DFT results

Task: estimate the r2SCAN result for Hg2SeTe (R-3m, No. 166).
Answer: DOS near E_F (about ±0.2 eV) 0.573 states/eV per atom and avg. Fermi velocity v_F 5.800 10⁵ m/s

Task: estimate the WC result for Nb3MoCo12 intermetallic (P4/mmm, No. 123).
Answer: DOS near E_F (about ±0.4 eV) 1.016 states/eV per atom

Q: What does LDA give for AgSTeY (R3m, No. 160)?
A: The directionally averaged hole effective mass (harmonic mean) is 0.231 m0.

Task: estimate the r2SCAN result for the barium calcium tungsten oxide Ba2CaWO6 (I4/m, No. 87).
Answer: computed band-gap energy 3.36 eV
When it is measured, the optical gap is 3.6 eV (at room temperature, from the onset of optical absorption).

Task: estimate the PBE result for the cesium tantalum niobium oxide Cs2TaNbO6 (Pmm2, No. 25) (-3.6% (001) biaxial strain, out-of-plane dimension fixed) (remark: doubtful).
Answer: directionally averaged hole effective mass (harmonic mean) 1.547 m0

Task: estimate the GFN1-xTB (tight binding) result for AlAsGaP (P3m1, No. 156) ((0001) plane strained biaxially by -0.5%).
Answer: E(ε) − E(0) 0.488 meV/atom and average in-plane stress (σ_xx + σ_yy)/2 (tensile > 0) -0.707 GPa

Q: What does r²SCAN+rVV10 give for the molybdenum tungsten sulfide MoW3S8 (Imm2, No. 44) ((010) plane strained biaxially by -1%) (remark: doubtful)?
A: The electron band mass is 0.56 m0.

Task: estimate the PBE result for LaYO3 (P3m1) (+3% biaxial strain in the (10-10) plane).
Answer: E(ε) − E(0) 5.088 meV/atom and average in-plane stress (σ_xx + σ_yy)/2 (tensile > 0) 1.847 GPa

Q: What does r2SCAN give for the zirconium tin oxide Zr5Sn3O (P6_3/mcm, No. 193) (sheared by +4.5% between the [0001] and [1-100] axes)?
A: The DOS near E_F (about ±0.4 eV) is 0.479 states/eV per atom, the E(ε) − E(0) is 7.319 meV/atom and the shear stress component is 2.801 GPa.

Task: estimate the PBE+D4 result for Cd2STe (P3m1, No. 156).
Answer: mean atomic volume 29.7 Å3/atom

Q: What does r2SCAN give for Mg4SSeTe2 (P3m1, No. 156)?
A: The mean atomic volume is 28.8 Å3/atom.

Task: estimate the PBEsol result for the barium calcium oxide BaCaO2 (P-6m2, No. 187).
Answer: formation enthalpy -2.65 eV/atom

Task: estimate the PBEsol result for a 2D sheet of HfPtSe3Te (biaxial in-plane strain ε = +0.8%).
Answer: E(ε) − E(0) 0.932 meV/atom and average in-plane stress (tensile positive) 0.563 N/m

Q: What does PBE give for LaBiSc2O6 (R32) (on the lattice of LaBiAl2O6)?
A: The computed direct band gap is 2.163 eV.

Task: estimate the PET-OMAD-S (machine-learned potential) result for Al3AsGa3Sb5 (P3m1, No. 156).
Answer: lowest zone-center optical phonon frequency (negative if imaginary) 29.71 cm^-1

Q: What does PBE+D3(BJ) give for SnSSe (C2/m)?
A: The crystal density is 5.252 g/cm³, the average distance from each atom to its closest neighbor is 2.636 Å, the cell length a is 13.49 Å, the lattice parameter b is 3.756 Å, the unit-cell parameter c is 6.491 Å and the lattice angle β of the conventional cell is 117.9 degrees.

Task: estimate the PET-MAD-S 1.6+D3(BJ) (machine-learned potential) result for the silver copper chloride AgCuCl2 (P-4m2, No. 115).
Answer: lowest zone-center optical phonon frequency (negative if imaginary) -64.58 cm^-1

Q: What does LDA give for a 2D sheet of NbS2Se2Ta (biaxial in-plane strain ε = +1.6%)?
A: The DOS near E_F (about ±0.2 eV) is 0.538 states/eV per atom, the E(ε) − E(0) is 5.381 meV/atom and the average in-plane stress (tensile positive) is 1.680 N/m.

Q: What does PBEsol give for rhombohedral LaGaO3 (R-3c) (+1.5% biaxial strain in the (0001) plane)?
A: The strain perpendicular to the (0001) plane is -0.988 %.

Q: What does PBE give for the sodium rubidium hydride NaRb3H4 (Pmmm, No. 47) (uniaxial [010] strain of -1%)?
A: The longest Rb bond length in the first coordination shell is 3.100 Å and the mean ε_trans is 0.173 %.

Task: estimate the PET-OMat-S (machine-learned potential) result for Br3I3K2S (R3m, No. 160).
Answer: lowest zone-center optical phonon frequency (negative if imaginary) -28.10 cm^-1

Task: estimate the vdW-DF-cx result for AlCu (P4/mmm) (+2.25% biaxial strain in the (001) plane, other dimensions held) (remark: without LO-TO splitting).
Answer: highest optical phonon frequency at Γ 238 cm^-1

Task: estimate the PBE result for Cd3SSe3Zn (Cm, No. 8) ((001) plane strained biaxially by +3%).
Answer: E(ε) − E(0) 9.672 meV/atom and average in-plane stress (σ_xx + σ_yy)/2 (tensile > 0) 1.836 GPa

Q: What does r2SCAN give for the lead zirconium titanium oxide Pb2ZrTiO6 (P4/mmm, No. 123)?
A: The computed direct band gap is 1.992 eV.